{"compound": "LuYO3", "space_group": "P3m1", "system": "on the lattice of LaYO3", "method": "DFT (LDA)", "remark": "without LO-TO splitting", "highest phonon wavenumber at q = 0 (without LO–TO splitting) [cm⁻¹]": 480}
{"compound": "beta-PtAl", "method": "DFT (PBEsol)", "remark": "without LO-TO splitting", "highest phonon wavenumber at q = 0 (without LO–TO splitting) [cm⁻¹]": 225}
{"compound": "VFeSb", "space_group": "F-43m", "method": "DFT (r2SCAN)", "remark": "without LO-TO splitting", "highest phonon wavenumber at q = 0 (without LO–TO splitting) [cm⁻¹]": 281}
{"compound": "breithauptite (nickel monoantimonide)", "system": "under uniaxial strain of -1% in the [0001] direction", "method": "DFT (PBEsol)", "remark": "without LO-TO splitting", "highest phonon wavenumber at q = 0 (without LO–TO splitting) [cm⁻¹]": 273}
{"compound": "InGaP2", "space_group": "P3m1, #156", "measured": "InGaP2 (alloy, F-43m): highest zone-centre phonon 372 cm⁻¹ (infrared transmission)", "method": "DFT (LDA)", "remark": "without LO-TO splitting", "highest phonon wavenumber at q = 0 (without LO–TO splitting) [cm⁻¹]": 363}
{"compound": "PtCuAl3", "space_group": "P3m1, #156", "system": "ε_biax = -1% in the (0001) plane", "method": "DFT (PBE)", "remark": "without LO-TO splitting", "highest phonon wavenumber at q = 0 (without LO–TO splitting) [cm⁻¹]": 358}
{"compound": "GaInN2", "space_group": "R-3m, #166", "method": "DFT (LDA)", "remark": "without LO-TO splitting", "highest phonon wavenumber at q = 0 (without LO–TO splitting) [cm⁻¹]": 572}
{"compound": "BiIn2GaS6", "space_group": "R3", "method": "SevenNet-0 (machine-learned potential)", "remark": "without LO-TO splitting", "highest phonon wavenumber at q = 0 (without LO–TO splitting) [cm⁻¹]": 294}
{"compound": "HfTe2", "system": "sheet, +3% biaxial strain in its plane", "method": "DFT (PBE)", "remark": "without LO-TO splitting", "highest phonon wavenumber at q = 0 (without LO–TO splitting) [cm⁻¹]": 167}
{"compound": "beta-Sn", "space_group": "I41/amd", "system": "-2.4% uniaxial strain along [110], other dimensions held", "measured": "unstrained Sn (β-Sn, I41/amd): highest zone-centre phonon 132.5 cm⁻¹ (Γ5 mode, neutron scattering)", "method": "GFN1-xTB (tight binding)", "remark": "without LO-TO splitting", "highest phonon wavenumber at q = 0 (without LO–TO splitting) [cm⁻¹]": 222}
{"compound": "B2 RuTi", "space_group": "Pm-3m", "method": "PET-OMAD-S (machine-learned potential)", "remark": "without LO-TO splitting", "highest phonon wavenumber at q = 0 (without LO–TO splitting) [cm⁻¹]": 216}
{"compound": "HgZnSSe", "space_group": "P3m1", "system": "+1.6% biaxial strain in the (0001) plane, other dimensions held", "method": "Stillinger-Weber (force field)", "remark": "without LO-TO splitting", "highest phonon wavenumber at q = 0 (without LO–TO splitting) [cm⁻¹]": 408}